Computed values

Calculations on calcium zirconium tin oxide (Ca2ZrSnO6) in P4/mmm (lattice fixed to that of Pb2ZrSnO6) with DFT-PBE (remark: doubtful) yield a computed direct band gap of 2.659 eV.

With PW91, we obtain for indium aluminum nitride (In3AlN4) in P3m1 a computed electronic band gap of 0.3 eV.

With DFT-PBEsol, we obtain for Ni in Fm-3m an atomic volume of 10 Å^3/atom. In the lab, it shows a volume of 10.94 Å³/atom (293 K, diffraction).

Calculations on Pb2CGe in Cm with PET-MAD-S 1.6 (machine-learned potential) yield an atomic volume of 24 Å^3/atom.

Calculations on Nb2SeS in P-6m2 (lattice fixed to that of V2SeS) with DFT-PBEsol yield a ⟨d_NN⟩ of 2.395 Å and a mean bond length between the Nb site and its 6 nearest neighbours of 2.422 Å.

With SevenNet-l3i5 (machine-learned potential), we obtain for L12 AgAu3 an atomic volume of 18 Å^3/atom.

With DFT-PBE, we obtain for magnesium zinc oxide (MgZn5O6) in P3m1 ((0001) biaxial strain, ε_∥ = +2%, ε_⊥ = 0) a CBM effective mass of 0.17 m0.

Calculations on 3R-WS2 in R3m with PBE+D3(BJ) yield an elastic stiffness constant C33 of 60.34 GPa, an elastic stiffness constant C44 of 22.49 GPa and a polycrystalline Poisson's ratio ν (Hill average) of 0.203.